Computed values

According to TASK, GeSc2Se2Te2 [I-4m2] (-3.6% biaxial strain in the (001) plane, other dimensions held) has a calculated energy gap of 0.51 eV. According to PBEsol, HfZrTi2O8 [Pm] has a calculated energy gap of 2.88 eV. At the HSE06@PBE level, CsRbSiBrI5 [Imm2] (+0.8% biaxial strain in the (001) plane) shows a calculated energy gap of 1.12 eV. At the PBE level, MgZr2TiBi2 [Immm] (+1% biaxial strain in the (001) plane) shows a calculated energy gap of 0.00 eV. According to HSE06@PBE, ReO3-type tungsten trioxide (+1% biaxial strain in the (001) plane, other dimensions held) has a calculated energy gap of 2.15 eV. In experiments on unstrained WO3 (phase not stated), the band gap is 2.6 eV (direct). At the PBEsol level, CuSeO4 (copper selenate) [Cmcm] (+1.5% uniaxial strain along [100]) shows a calculated energy gap of 0.00 eV. According to GW (G0W0 from PBE), tausonite (strontium titanate) has a calculated energy gap of 3.30 eV. When it is measured, the band gap is 3.2 eV (298 K). At the HSE06@PBE level, SnWO5 [I4mm] shows a calculated energy gap of 4.03 eV. According to HSE06@PBE, MgAl2O4 [Imma] has a calculated energy gap of 6.58 eV. At the SCAN level, Fe2As (diiron arsenide) [P4/nmm] (no spin) shows a calculated energy gap of 0.00 eV. Measurements on Fe2As (P4/nmm) find a band gap of 0 eV (metallic, no gap). According to PBE, In3GaSb4 [P-43m] has a calculated energy gap of 0.00 eV. At the r²SCAN+D3(BJ) level, Mg2AsI [R3m] shows a calculated energy gap of 1.29 eV. At the HSEsol level, TaVO5 [P21/m] shows a calculated energy gap of 2.93 eV. According to HSE06@PBE, HfZrC2O8 [I-4m2] (at 1.5 GPa) has a calculated energy gap of 6.52 eV. According to PBEsol, TaVCrC [P-3m1] has a calculated energy gap of 0.00 eV. At the r2SCAN level, FeCo9 [Amm2] (-3% uniaxial strain along [010]) shows a calculated energy gap of 0.00 eV.